| formula | symmetry | case | theory | result | lab value |
|---|---|---|---|---|---|
| CaHf2O5 | Cmcm | (001) biaxial strain, ε = +1.5% | MACE-MPA-0 (machine-learned potential) | volume 15 Å³ per atom | - |
| ordered NiGe0.5Si0.5 | Pmc2_1 | - | PET-OMat-S (machine-learned potential) | shear modulus (Hill average) 56.52 GPa; Young's modulus (Hill average) 150.4 GPa | - |
| SnTiO3 | Imma | - | WC | calculated band gap 0.6 eV | SnTiO3 (R-3): band gap 1.82 eV (powder, diffuse reflectance) |
| SnSiPAs | R3m | - | rev-vdW-DF2 | calculated band gap 0.0 eV | - |